DFT results

RbSrCoO3 (space group Cmce)
functional: r2SCAN
highest spin moment of any atom: 2.810 Bohr magnetons

GaAs (gallium monoarsenide) (space group R-3m)
functional: PET-OMat-S (machine-learned potential)
atomic volume: 24.3 Å3/atom
observed: GaAs (F-43m): volume 22.59 Å³/atom (diffraction)

MnFe2 (space group P-3m1), -1.5% biaxial strain in the (10-10) plane
functional: SevenNet-0 (machine-learned potential)
atomic volume: 11.1 Å3/atom

Na3HfF8 (space group Cmcm)
functional: PBE
calculated E_gap: 0.00 eV

Pb2MgSe3 (space group P-3m1)
functional: PBE
elastic tensor component C33: 82.29 GPa
elastic tensor component C44: 34.94 GPa
VRH Poisson's ratio: 0.281
aggregate compressional wave velocity V_P: 3.518 km/s
polycrystalline shear wave velocity: 1.940 km/s
Debye characteristic temperature from elastic data: 214.7 K

AsCl5 (space group P21/c)
functional: PBE+D3(BJ)
VRH shear modulus G: 2.63 GPa
Young's modulus (Voigt–Reuss–Hill average): 6.87 GPa
VRH Poisson's ratio: 0.308

CoFe (space group C2/m)
functional: PBE
density of electronic states g(E) within roughly 0.4 eV on either side of the Fermi level: 0.815 states/eV per atom
spin polarisation of the electronic states near the Fermi level: -56.51 %
highest spin moment of any atom: 2.664 Bohr magnetons
ΔE relative to the P21/m configuration: -13.20 meV per atom
observed: CoFe (Pm-3m): ordered moment 2.9 μB (for Fe)

HfTa2Nb2N5 (space group I4mm), biaxial ε_∥ = +0.75%, (001) plane
functional: PBE
atomic volume: 11.2 Å3/atom

CsLaAl2Ge2 (space group Pmm2)
functional: PBEsol
density of electronic states g(E) within roughly 0.2 eV on either side of the Fermi level: 0.603 states/eV per atom

CrVS4 (space group P-6m2)
functional: PBE+D3(BJ)
E_f: -0.89 eV/atom

alpha-GeTe (space group R3m)
functional: LDA
VRH shear modulus G: 36.86 GPa
Young's modulus (Voigt–Reuss–Hill average): 88.25 GPa
elastic tensor component C11: 114.9 GPa
elastic tensor component C12: 19.87 GPa
elastic tensor component C13: 28.75 GPa
observed: shear modulus 20 GPa (resonant ultrasound spectroscopy at room temperature), Young's modulus 58.5 GPa (rhombohedral, ceramic, 300 K, derived from ultrasonic sound velocities)

BP2N (space group Pmm2)
functional: r2SCAN
density of electronic states g(E) within roughly 0.2 eV on either side of the Fermi level: 0.187 states/eV per atom
Fermi velocity averaged over the Fermi surface: 6.668 10⁵ m/s

ZrSnS4, sheet, +1% biaxial strain in its plane
functional: PBE
electron affinity: 6.32 eV

ZnSiCS (space group P3m1)
functional: PBEsol
remark: without LO-TO splitting
maximum zone-center phonon frequency (no LO-TO splitting): 685 cm^-1

BaSrHf2O6 (space group Amm2)
functional: GW (G0W0 from PBE)
calculated E_gap: 5.19 eV

TiCoCu2 (space group P4mm), biaxial ε_∥ = +1.5%, (001) plane
functional: r2SCAN
remark: doubtful: it includes the strain energy of another functional's geometry
strain energy E_s: 1.199 meV per atom

WN (space group I4/mmm), +2.4% biaxial strain in the (001) plane, other dimensions held
functional: LDA
density of electronic states g(E) within roughly 0.2 eV on either side of the Fermi level: 0.502 states/eV per atom
strain energy E_s: 35.44 meV per atom
average in-plane normal stress (+ tensile, − compressive): 18.92 GPa

MoCu (space group P4/mmm)
functional: PBEsol
density of electronic states g(E) within roughly 0.2 eV on either side of the Fermi level: 0.680 states/eV per atom
Fermi velocity averaged over the Fermi surface: 5.719 10⁵ m/s
VRH shear modulus G: 63.86 GPa
Young's modulus (Voigt–Reuss–Hill average): 174.9 GPa
VRH Poisson's ratio: 0.369
aggregate compressional wave velocity V_P: 5.575 km/s

ordered InSb0.25P0.75 (space group P-43m)
functional: LDA
VRH shear modulus G: 29.22 GPa
Young's modulus (Voigt–Reuss–Hill average): 75.92 GPa
elastic tensor component C11: 88.97 GPa
elastic tensor component C12: 49.94 GPa
elastic tensor component C44: 38.31 GPa
VRH Poisson's ratio: 0.299

4Hc-TaSe2 (space group P63mc)
functional: r2SCAN+D3(BJ)
remark: doubtful
density of electronic states g(E) within roughly 0.4 eV on either side of the Fermi level: 0.623 states/eV per atom

Mn3Ni3Sn2 (space group Amm2), +2.4% (001) biaxial strain, out-of-plane dimension fixed
functional: PBEsol
calculated E_gap: 0.00 eV

RhPt (space group P-6m2), at 8 GPa
functional: PBEsol
atomic volume: 14.0 Å3/atom

HgHF (space group F-43m)
functional: r2SCAN
directional harmonic mean hole mass ⟨1/m_h*⟩⁻¹: 0.865 m_0

SnSiO4 (space group Cmmm), -1.5% biaxial strain in the (100) plane
functional: HSE06@PBE
calculated E_gap: 4.29 eV